Formula & Space group & System & Theory & Remark & Result & observed \\
\hline
Ga2SeTe2 & Cc & Cl at the Se position, 1/6 substitution & r²SCAN+D3(BJ)-ATM & - & calculated widest gap near the Fermi level 0.771 eV; calculated gap between filled and empty levels 0.000 eV & undoped Ga2SeTe2 (defect zincblende, vacancies without long-range order, F-43m): band gap = 1.27 eV (optical transmission and reflectance) \\
MgB2S4 & I4/m & - & r²SCAN+D3(BJ)-ATM & - & formation energy -0.80 eV/atom & - \\
NbVMn2 & - & slab model of the (110) surface, approximately 10 Å thick & BEEF-vdW & - & density of states within about 0.2 eV of the Fermi level 0.875 states/eV per atom & - \\
LuInI6 & C2 & 2D sheet, layer number N = 1 & PET-MAD-S 1.6+D3(BJ) (machine-learned potential) & - & formation energy -1.29 eV/atom & - \\
YRuZn2 & I4/mmm & (100)-oriented surface, 8.0 Å slab & r2SCAN meta-GGA & - & calculated band gap 0.00 eV & - \\
GeSb2SeTe3 & Pm & - & TPSS & doubtful: it includes the strain energy of another functional's geometry & formation energy -0.14 eV/atom & - \\
In4AlP4Sb & Cm & neutral In vacancy (site 2 of 4), 30-atom simulation cell & HSE06 hybrid DFT & - & calculated widest gap near the Fermi level 0.484 eV; calculated gap between filled and empty levels 0.000 eV; largest spin moment on one atom 0.133 μB & - \\
CrPt5 & Cm & - & PET-OMat-S (machine-learned potential) & - & formation energy -0.10 eV/atom & - \\